First-principles data

Na₂As₂SnS₆ in P-3, #147 | GGA-PBEsol | frequency of the lowest Γ-point optical mode (negative values denote imaginary frequencies): 62.31 cm^-1 | one-third of the trace of the high-frequency dielectric tensor: 7.229 | orientationally averaged refractive index in the long-wavelength limit: 2.689
ordered SnS₀.₂₅Se₀.₇₅ in P-1, #2 | r2SCAN+rVV10 (remark: doubtful: the k-mesh, or the interpolation on it, may be too coarse) | formation energy from the elements: -0.49 eV per atom
ordered Ga₀.₅Al₀.₅As in R3m, #160 | GGA-PBEsol (remark: without LO-TO splitting) | ω_max(Γ): 370 cm^-1
manganese zinc telluride Mn₂ZnTe₃ in P-3m1, #164, under uniaxial strain of -0.5% in the [0001] direction | GGA-PBEsol | unit-cell edge length a: 3.912 angstrom | lattice parameter c: 9.891 angstrom | mass density: 7.069 g/cm^3 | ⟨dNN⟩: 2.781 angstrom | shortest Mn–X distance (X in the first shell): 2.764 angstrom | longest Mn–neighbour distance in the first coordination sphere: 2.770 angstrom
lithium tantalum niobium oxide Li₂TaNbO₆ in R-3, #148, biaxially strained by +4.5% in the (0001) plane | GGA-PBE (remark: doubtful) | hole conductivity effective mass (directional harmonic mean): 2.059 m₀
β′-NbRu, +3.6% shear, axes [110] and [001] | GGA-PBE | mean density of states in a window of roughly ±0.2 eV centred on EF: 1.184 states/eV per atom | ⟨vF⟩: 4.494 10⁵ m/s | strain-induced change in total energy: 3.441 meV/atom | shear component of the stress tensor: 1.880 GPa
ordered Cd₀.₅Zn₀.₅S in R3m, #160 | DFT-LDA | volume: 21.4 Å³/atom
BiSbSe₃, 2D form | PET-MAD-S 1.6+D3(BJ) (machine-learned potential) | frequency of the lowest Γ-point optical mode (negative values denote imaginary frequencies): 42.65 cm^-1
ordered Sn₀.₁Ge₀.₉ in R3m, #160, under uniaxial strain of -2.4% in the [1-100] direction | GGA-PBEsol | lattice parameter c: 50.24 angstrom | mass density: 5.406 g/cm^3 | ⟨dNN⟩: 2.466 angstrom | shortest Ge–X distance (X in the first shell): 2.445 angstrom | longest Ge–neighbour distance in the first coordination sphere: 2.639 angstrom
Ni-Pt compound NiPt in Pm-3m, #221 | EAM (force field) (remark: doubtful: the cell is unstable against strain in DFT) | isotropic shear modulus μ (Hill approximation): 36.76 GPa | Young's modulus (Voigt–Reuss–Hill average): 104.1 GPa | C11: 215.8 GPa | C12: 202.6 GPa | C44: 93.23 GPa
MgCdGeSiO₆ in R3, #146, biaxially strained by -3% in the (0001) plane | GGA-PBEsol | strain-induced change in total energy: 27.79 meV/atom | avg. in-plane stress (+ = tension): -14.85 GPa
Ni-Cu compound NiCu in Cmmm, #65 | PET-OMat-S (machine-learned potential) | relative energy vs. the P4/mmm polymorph: 21.09 meV/atom
ordered Sc₀.₅Al₀.₅N in P4/mmm, #123 | r2SCAN meta-GGA | computed band gap: 1.14 eV
rhombohedral antimony, biaxially strained by -1% in the (0001) plane | GGA-PBE | volume: 32.3 Å³/atom [experimental value: unstrained Sb (R-3m): volume 29.96 Å³/atom (4 K, diffraction)]
SnSiO4 in P21 | HSE06@PBE | computed band gap: 4.22 eV
niobium nitride Nb₃N₂ in R-3m, #166 | SevenNet-l3i5 (machine-learned potential) | formation energy from the elements: -0.81 eV per atom
Sr2RuNbO6 in P4/mmm, +1% biaxial strain in the (001) plane | GGA-PBE | (001) out-of-plane strain: -0.444 %
Mn₂AsPO₆, 2D form | GGA-PBEsol (remark: not the ground state) | net spin moment: 1.00 μB/atom
GaAs in F-43m, on the lattice of GaP | SevenNet-0 (machine-learned potential) (remark: without LO-TO splitting) | ω_max(Γ): 256 cm^-1 [experimental value: unstrained GaAs (F-43m): highest zone-centre phonon 268.2 cm⁻¹ (far-infrared ellipsometry)]
W2MoS3Se3, sheet, +2% biaxial strain in its plane | GGA-PBEsol (remark: doubtful) | ionization potential (IP): 5.37 eV
2H-tungsten diselenide in P6₃/mmc, #194 | PBEsol0 | computed band gap: 1.97 eV [experimental value: band gap 1.2 eV (n-type)]
hafnium tin oxide Hf₃SnO₈ in P2/m, #10, under an applied pressure of 3 GPa | GGA-PBE | electron effective mass m*: 0.59 m₀
Mg-Co-Ni compound Mg₆CoNi₂ in P2, #3, (001) in-plane biaxial strain of +2%, no out-of-plane cell relaxation | MACE-MPA-0 (machine-learned potential) | strain-induced change in total energy: 5.952 meV/atom | avg. in-plane stress (+ = tension): 2.636 GPa
hafnium palladium silicide HfPdSi in Pnma, #62, under an applied pressure of 5 GPa | PET-MAD-S 1.6+D3(BJ) (machine-learned potential) | volume: 15.3 Å³/atom [experimental value: HfPdSi (Pnma) at ambient pressure: volume 16.05 Å³/atom (diffraction)]
BaNi₂AsBi in I4mm, #107 | GGA-PBEsol | volume: 21.7 Å³/atom
InAuSb2 in R3m | GGA-PBE | bulk modulus: 45 GPa
lanthanum lutetium aluminum oxide La₂LuAlO₆ in C2/m, #12, +1.6% strain along [001], no Poisson relaxation | DFT-LDA | computed band gap: 3.67 eV
ScNbCl8 in P2 | GGA-PBE (remark: doubtful) | electron effective mass m*: 3.28 m₀
In3Ga2Sb5 in R3m | r2SCAN meta-GGA (remark: doubtful: it includes the strain energy of another functional's geometry) | formation energy from the elements: -0.21 eV per atom
ordered Sn₀.₂Si₀.₈C in R3m, #160, under uniaxial strain of +1.5% in the [11-20] direction | DFT-LDA | hole conductivity effective mass (directional harmonic mean): 0.611 m₀ | strain-induced change in total energy: 3.196 meV/atom | uniaxial stress (tension positive): 6.104 GPa
potassium tungsten silver iodide K₂WAgI₆ in Fm-3m, #225 | GGA-PBEsol | mean density of states in a window of roughly ±0.2 eV centred on EF: 1.069 states/eV per atom
hafnium molybdenum titanium oxide HfMoTi₂O₈ in Pmmm, #47 | r2SCAN meta-GGA | volume: 11.2 Å³/atom